Calculated properties

| Formula | Symmetry | Case | Theory | Result | measured |
|---|---|---|---|---|---|
| YAuC₂ | #38 | - | SCAN+rVV10 | density of states within about 0.2 eV of the Fermi level 0.219 states/eV per atom; mean Fermi velocity 5.092 10⁵ m/s | - |
| FeAu3 | Pmmn | - | DFT-PBEsol | density of states within about 0.2 eV of the Fermi level 0.809 states/eV per atom; spin polarisation near the Fermi level -62.63 %; shear modulus (Hill average) 38.93 GPa; Young's modulus (Hill average) 108.6 GPa; largest spin moment on one atom 3.167 μB; Poisson's ratio (Hill average) 0.395 | FeAu3 (alloy, Fm-3m): ordered moment 3 μB (for Fe, SQUID magnetometry) |
| Cu₃Sb | #194 | - | DFT (r2SCAN) | density of states within about 0.2 eV of the Fermi level 0.255 states/eV per atom | - |
| LaZnGa | #46 | - | hybrid DFT (HSE06) | density of states within about 0.2 eV of the Fermi level 0.348 states/eV per atom | - |
| TaCu5 | P4/mmm | - | DFT (r2SCAN) | density of states within about 0.2 eV of the Fermi level 0.480 states/eV per atom; Drude plasma energy (mean over directions) 6.471 eV; Drude plasma energy (in the basal plane) 7.030 eV; Drude plasma energy (along c) 5.176 eV; resistivity times mean free path, ρλ (mean over directions) 7.974 10⁻¹⁶ Ω m²; resistivity times mean free path, ρλ (in the basal plane) 6.793 10⁻¹⁶ Ω m² | - |
| NbAs | #129 | on the lattice of HfAs | hybrid DFT (HSE06) | density of states within about 0.2 eV of the Fermi level 0.612 states/eV per atom; mean Fermi velocity 5.293 10⁵ m/s | - |
| HfPt₂Ni | #139 | - | rev-vdW-DF2 | density of states within about 0.2 eV of the Fermi level 0.544 states/eV per atom; mean Fermi velocity 3.570 10⁵ m/s | - |
| FeB | #187 | +2.25% biaxial strain in the (11-20) plane, other dimensions held | DFT (LDA) | density of states within about 0.2 eV of the Fermi level 0.463 states/eV per atom; mean Fermi velocity 3.486 10⁵ m/s; energy relative to the unstrained cell 19.27 meV/atom; mean in-plane stress, positive in tension 16.90 GPa | - |